NaBe4As3 [P4/mmm], neutral H interstitial, 64-atom cell by PBEsol (remark: doubtful: the moment doesn't fit the electron count, so bands are partly filled on this k-mesh) -> total spin magnetic moment of the cell 0.819 Bohr magnetons, maximum local spin moment 0.329 Bohr magnetons
BaS3 [P21212], substitutional Ca on the Ba site (10-fold site), substituted fraction x = 1/8 by HSE06 -> calculated widest gap in the density of states around EF 2.111 eV, calculated HOMO-LUMO gap 2.111 eV; vs experimental value: BaS3 (P-421m): band gap = 2.51 eV (nanostructure, diffuse reflectance)